DFT results

At the r2SCAN level, the tetragonal VMoTaO₆ (100) surface [P-42₁m] (film thickness 9.5 Å) shows a surface energy γ of 1.5 J m⁻².

According to PET-OMat-S (machine-learned potential), rhombohedral Ta₃V₃Si₂ [R32] has a Hill shear modulus of 83.12 GPa, a modulus of elasticity (Hill average) of 215.8 GPa, a max. Γ phonon freq. (computed cell) of 298.5 cm^-1, an enthalpy of mixing ΔH_mix from the Pm-3n end members V₃Si and Ta₃Si of 39.72 meV per atom, a polycrystalline Poisson's ratio ν (Hill average) of 0.298 and a speed of sound (longitudinal, polycrystalline) of 5.264 km/s.

At the r2SCAN+D3(BJ) level, a zinc dopant on a gallium site (site 1 of 3) in monoclinic GaAlAsSb [Cm] (1 in every 9 substituted) (remark: doubtful) shows a substitutional energy of 0.5 eV.

According to r2SCAN, the (10-10) surface of Y3RuIn3Ge2 [P-62m] (6.3 Å film) has a density of states within about 0.2 eV of the Fermi energy of 0.548 states/eV per atom.

At the HSE06 level, the tetragonal PdSn₄ (100) surface [P4/nbm] (film thickness 12.9 Å) shows a calculated energy gap of 0.0 eV.

According to EAM (force field), the tetragonal Ti₄FePd₃ (110) surface [P4/mmm] (film thickness 10.0 Å) has a surface energy γ of 1.6 J m⁻².

According to PBEsol, orthorhombic IrCo₅Al₆ [Cmmm] has an incompressibility of 202 GPa.

At the PBEsol level, monoclinic Ca₄Zn₄As₃PH₄ [Cm] shows an enthalpy of mixing ΔH_mix from the P63mc end members CaZnPH and CaZnAsH of 1.759 meV per atom.

At the HSE06 level, a silver dopant on a mercury site (next to 4 Te) in rhombohedral Hg₂SeTe [R3m] (1 in every 16 substituted) shows a calculated E_LUMO − E_HOMO of 0.000 eV.

At the PBEsol level, triclinic RbLiSnBrCl₅ [P1] shows a formation enthalpy of -1.4 eV/atom.

According to r2SCAN+D3(BJ)-ATM, Ca substituting for Ag (site 4 of 4) in Ag4HgGe2S7 [Cc] (1 in 8) (remark: doubtful: it includes the strain energy of another functional's geometry) has a substitutional energy of -2.9 eV.

At the HSE12s+SOC level, TaMo3W4B4 [Amm2] shows a calculated energy gap of 0.0 eV.

According to r2SCAN, the orthorhombic Co₂Pd₂Ni₃ (010) surface [Imm2] (film thickness 8.8 Å) has a surface energy γ of 2.2 J m⁻².

At the HSE06 level, the monoclinic Pd₈AuZn₂ (001) surface [C2/m] (film thickness 5.9 Å) shows a calculated energy gap of 0.0 eV.

At the PBEsol level, the (100) surface of EuNiGe3 [I4mm] (4.3 Å film) shows a spin polarisation in the vicinity of the Fermi level of 40.27 % and a highest spin moment of any atom of 6.754 μB.

At the r2SCAN level, a neutral chromium-on-cobalt antisite defect in cubic Ti₂CrCo [Fm-3m] (32 atoms/cell) (remark: doubtful) shows a density of states within about 0.4 eV of the Fermi energy of 0.923 states/eV per atom, a spin polarisation in the vicinity of the Fermi level of -46.03 %, a total spin moment m_s of the cell of 15.19 μB and a highest spin moment of any atom of 2.226 μB.

At the r2SCAN level, the cubic Y₂IrNi (110) surface [Fm-3m] (film thickness 4.8 Å) shows a surface energy γ of 1.2 J m⁻².

At the PBEsol level, the cubic Ta₃Ru (110) surface [Fm-3m] (film thickness 4.5 Å) shows a WF of 4.5 eV.

At the MS0 level, a neutral vacant strontium site in tetragonal SrAuZnSi₂ [I-4m2] (25 atoms/cell) shows a density of states within about 0.4 eV of the Fermi energy of 0.273 states/eV per atom.

According to SevenNet-0 (machine-learned potential), a gallium dopant on a germanium site in tetragonal BaAl₂Ge₂ [I4/mmm] (1 in every 10 substituted) (remark: doubtful: it relaxed to a cell whose proportions differ from the given one's by over 8%) has a substitutional energy of 0.3 eV.

At the LDA level, the monoclinic V₅Al₂ (100) surface [C2/m] (film thickness 13.7 Å) shows a WF of 4.2 eV.

According to HSE06, the (11-20) surface of YbAl2Si2 [P-3m1] (16.5 Å film) has a calculated energy gap of 0.0 eV.

At the r2SCAN level, Si substituting for N in Sr3NBi [Pm-3m] (1 in 7) shows a calculated width of the largest electronic gap close to E_F of 0.411 eV and a calculated E_LUMO − E_HOMO of 0.000 eV. In the lab, undoped Sr3NBi (Pm-3m) shows a band gap of 0.89 eV (powder, diffuse reflectance).

According to r2SCAN, tetragonal Y₂ScZn [P4mm] has a density of states within about 0.2 eV of the Fermi energy of 1.114 states/eV per atom and a ⟨v_F⟩ of 2.144 10⁵ m/s.